Computed values

- CaP4 in P2_1/c, monoclinic, (010)-oriented surface, 10.3 Å film: BLYP CBM depth below vacuum 3.4 eV
- Y5GeTe4, (001) film, about 9 Å thick, with Sc for the outermost Y: DFT-HSE06 electron work function 3.3 eV
- Cr3Ir in Immm: DFT-r2SCAN average volume per atom 12 Å^3/atom [experiment: Cr3Ir (Pm-3n): volume 12.85 Å³/atom (diffraction)]
- HgZn3Se2Te2 in R3m, rhombohedral: DFT-PBEsol second-order elastic constant C33 97.45 GPa, second-order elastic constant C44 18.31 GPa, ν_VRH 0.326
- Ti2Au3 in P4/nmm, tetragonal, (100)-oriented surface, 6.7 Å film: MACE-MPA-0 (machine-learned potential) surface energy γ 1.5 J m⁻²
- orthorhombic RuB2, (100)-oriented surface, 18.5 Å film: r2SCAN+SOC DOS within ~0.2 eV of EF 0.226 states/eV per atom
- PbSnS2 in Pmmn, orthorhombic, (100)-oriented surface, 8.2 Å film: DFT-HSE06 calculated band gap Eg 1.6 eV [experiment: bulk PbSnS2 (Pnma): optical gap 1.05 eV]
- Mn2CoSn in F-43m, cubic: DFT-HSE06 calculated band gap Eg 0.0 eV
- HfRe3S4Te4 in R3m, rhombohedral, neutral antisite tellurium on the rhenium sublattice, 24-atom cell, from the pure elements: optB86b-vdW (remark: doubtful: it includes the strain energy of another functional's geometry) ΔEf 3.0 eV
- Au8CuSn2 in Immm, orthorhombic, neutral carbon interstitial, 33-atom cell, from the pure elements: rev-vdW-DF2 (remark: doubtful: it includes the strain energy of another functional's geometry) ΔEf 3.7 eV
- Na2In2GeSe6 in Cc, monoclinic, aluminum substitutional on germanium, 1 in 4: DFT-PBEsol total spin moment per cell 1 μ_B, max. atomic spin moment ms 0.206 μ_B
- CsYIn2Br6 in R3, rhombohedral, neutral antisite yttrium on the indium sublattice (site 2 of 2), 30-atom cell: GW (G0W0@r2SCAN) calculated widest DOS gap near the Fermi level EF 2.402 eV, calculated ε(lowest unoccupied) − ε(highest occupied) 1.187 eV